PBEsol0 predicts that MgSe2Te2Zn3 (P3m1) (-3.6% (0001) biaxial strain) has a theoretical band gap of 2.1 eV.

TM gives SSe5Ti2Zr (Cm) (remark: doubtful: it includes the strain energy of another functional's geometry) an energy of formation of -1.3 eV/atom.

hybrid DFT (HSE06) predicts that AsKP2Zn4 (P4/mmm) (at the lattice parameters of RbZn4P2As) has a theoretical band gap of 1.0 eV.

DFT (PBEsol) gives BaV2O6 (C2/m) an energy of formation of -2.6 eV/atom. Experimentally, BaV2O6 (C222) has a formation enthalpy of -2280 kJ/mol (298 K, thermochemical tables).